Calculated properties

According to DD-PBE0 on r2SCAN+rVV10 geometries, Ruddlesden–Popper Sr3Ti2O7 [I4/mmm] has a calculated VBM–CBM gap of 3.6 eV. Measurements on it find a band gap of 3.22 eV (powder, photoelectrochemical photocurrent spectrum).
At the HSE06 on r2SCAN+rVV10 geometries level, Sr-site-substituted SrTiO3 in the perovskite structure (1 Zn per 8 f.u.) (stress-free, space group Amm2) (remark: not checked against measurements) shows a calculated VBM–CBM gap of 3.7 eV.
According to HSE06 on r2SCAN+rVV10 geometries, wurtzite-type GaN with scandium substituted on 8.33% of the cation sites ((0001) thin film, 0% epitaxial strain, one Ga44Sc4N48 SQS supercell, lowest unconstrained path found for ferroelectric switching of 48 f.u.) has a calculated VBM–CBM gap (at the transition state) of 3.2 eV.
According to HSE06 on r2SCAN+rVV10 geometries, Gd-Nb co-doped m-HfO2 (P21/c), 12.5 cat% Gd and 12.5 cat% Nb (fully relaxed Hf24Gd4Nb4O64 supercell, one special quasi-random structure) (remark: not checked against measurements; 4f levels left out) has a calculated VBM–CBM gap (counting any defect levels) of 4.3 eV.
At the HSE06 on r2SCAN+rVV10 geometries level, wurtzite-type Al0.67Sc0.33N containing Ge at 12.5% of cation sites and charge-balancing cation vacancies at 4.17% of cation sites (stress-free, single Al24Sc16Ge6N48 special quasirandom structure, collective polarization reversal through the hexagonal-BN-like intermediate) shows a calculated VBM–CBM gap (at the transition state) of 3.1 eV.
At the r2SCAN level, non-polar orthorhombic (Pbcn) HfO2 with Y on 12.5% of the cation sites and Ta on 12.5% of the cation sites (stress-free, one quasi-random Hf24Y4Ta4O64 cell) (remark: not checked against measurements) shows a calculated VBM–CBM gap (counting any defect levels) of 4.7 eV.
According to HSE06 on r2SCAN+rVV10 geometries, Sn-doped rutile TiO2 (1 Sn replacing Ti in 8 formula units) ((110)-oriented film under +2% biaxial strain, space group Cm) (remark: not checked against measurements) has a calculated VBM–CBM gap of 3.6 eV.
At the HSE06 on r2SCAN+rVV10 geometries level, a stack of MoS2, WS2 and WS2 (bottom to top) in AbA BcB CbC stacking (stacking sequence read from the bottom up, capital letters denote anions, lattice-matched by strain) (remark: not checked against measurements) shows a calculated VBM–CBM gap of 1.4 eV.
At the LDA level, an antiparallel bilayer of HfSe2 on ZrSe2 in AbC AcB stacking (sites lettered from the bottom, anions in capitals, strained to a common lattice) (remark: not checked against measurements) shows a calculated VBM–CBM gap of 0.2 eV.
At the r2SCAN+rVV10 level, monoclinic (P21/c) HfO2 with Te on 6.25% of the cation sites (stress-free, one quasi-random Hf30Te2O64 cell) (remark: not checked against measurements) shows a calculated VBM–CBM gap (counting any defect levels) of 3.8 eV.
At the HSE06 on r2SCAN+rVV10 geometries level, wurtzite ZnS, 180° domain wall, (31-40) wall plane (IDB* wall with one kink per 3.5 unit cells, moving by kink propagation, +4% biaxial strain in the basal plane) (remark: not checked against measurements; small changes of the gap are unreliable) shows a calculated VBM–CBM gap (of a single domain, on the supercell's k-mesh) of 3.0 eV, a calculated VBM–CBM gap (with the walls, on the supercell's k-mesh) of 3.0 eV, an E_VBM − E_VBM(single domain) of 0.02 eV and a CBO relative to a single domain of 0.01 eV.
According to HSE06, P21/c-phase HfO2 doped with scandium (6.25% of cations), with oxygen vacancies on 1.56% of oxygen sites for charge compensation and on another 1.56% without compensation (fully relaxed Hf30Sc2O62 supercell, one special quasi-random structure) (remark: not checked against measurements) has a calculated VBM–CBM gap (counting any defect levels) of 2.7 eV.
At the HSE06 on r2SCAN+rVV10 geometries level, gadolinium-doped AlN, hexagonal BN-like polymorph with planarity enforced, 16.7% cation-site doping (-2% biaxial strain relative to the wurtzite phase's (0001) plane, one Al40Gd8N48 SQS cell) (remark: this method missed its lab check; 4f levels left out) shows a calculated VBM–CBM gap (counting any defect levels) of 3.2 eV.
At the HSE06 on r2SCAN+rVV10 geometries level, wurtzite-type GaN with gadolinium substituted on 8.33% of the cation sites ((0001) film, in-plane biaxial strain 0%, a single quasi-random Ga44Gd4N48 configuration) (remark: this method missed its lab check; 4f levels left out) shows a calculated VBM–CBM gap (counting any defect levels) of 3.2 eV.
At the HSE06 on r2SCAN+rVV10 geometries level, polar orthorhombic (Pca21) ZrO2 with In on 6.25% of the cation sites and Nb on 6.25% of the cation sites (mechanically free, single SQS configuration Zr28In2Nb2O64, uniform polarization flip, spacer layers turn polar and polar layers turn into spacers) (remark: another path to the same state is lower) shows a calculated VBM–CBM gap (at the transition state) of 5.2 eV.
At the HSE06 on r2SCAN+rVV10 geometries level, wurtzite GaN co-doped with Ca (16.7% of cation sites) and Ge (16.7% of cation sites) (stress-free, single Ga32Ca8Ge8N48 special quasirandom structure, collective polarization reversal through the hexagonal-BN-like intermediate) shows a calculated VBM–CBM gap (at the transition state) of 1.9 eV.
At the HSE06 level, t-phase ZrO2 (P42/nmc) with 6.25% Pr (cation-site basis) and 1.56% compensating O vacancies (O-site basis) (fully relaxed Zr30Pr2O63 supercell, one special quasi-random structure) (remark: not checked against measurements; 4f levels left out) shows a calculated VBM–CBM gap (counting any defect levels) of 5.6 eV.
According to r2SCAN+rVV10, wurtzite-type ZnO with magnesium substituted on 66.7% of the cation sites ((0001) film, in-plane biaxial strain -1%, a single quasi-random Mg32Zn16O48 configuration) (remark: the same calculation in HSE06 missed its lab check) has a calculated VBM–CBM gap (counting any defect levels) of 3.0 eV.
At the HSE06 level, monoclinic (P21/c) ZrO2 with Sc on 3.12% of the cation sites and F on 1.56% of the anion sites (stress-free, one quasi-random Zr31ScO63F cell) (remark: not checked against measurements) shows a calculated VBM–CBM gap (counting any defect levels) of 5.3 eV.
According to HSE06, wurtzite Al0.75Sc0.25N with C on 4.17% of the anion sites and O on 4.17% of the anion sites (stress-free, one quasi-random Al36Sc12C2N44O2 cell) (remark: this method missed its lab check) has a calculated VBM–CBM gap (counting any defect levels) of 3.8 eV.
According to LDA, antipolar orthorhombic (Pbca) Hf0.5Zr0.5O2 with Ti on 3.12% of the cation sites (stress-free, one quasi-random Zr16Hf15TiO64 cell) (remark: not checked against measurements) has a calculated VBM–CBM gap (counting any defect levels) of 3.1 eV.
At the HSE06 on r2SCAN+rVV10 geometries level, polar orthorhombic (Pca21) Hf0.5Zr0.5O2 with Al on 3.12% of the cation sites and Ta on 3.12% of the cation sites (mechanically free, single SQS configuration Hf15Zr15AlTaO64, uniform polarization flip, spacer layers turn polar and polar layers turn into spacers) (remark: another path to the same state is lower) shows a calculated VBM–CBM gap (at the transition state) of 5.8 eV.
At the HSE06 on r2SCAN+rVV10 geometries level, Sn-doped rutile TiO2 (1 Sn replacing Ti in 8 formula units) (coherent (101) epilayer on RuO2 substrate, SG P-1) (remark: not checked against measurements; for one orientation of the dopants) shows a calculated VBM–CBM gap of 3.6 eV.
At the r2SCAN level, Hf0.5Zr0.5O2 (Pca2₁) doped with Si at 6.25% of the cation sublattice ((111) film, in-plane biaxial strain 0%, a single quasi-random Hf15Zr15Si2O64 configuration) (remark: not checked against measurements) shows a calculated VBM–CBM gap (counting any defect levels) of 4.5 eV.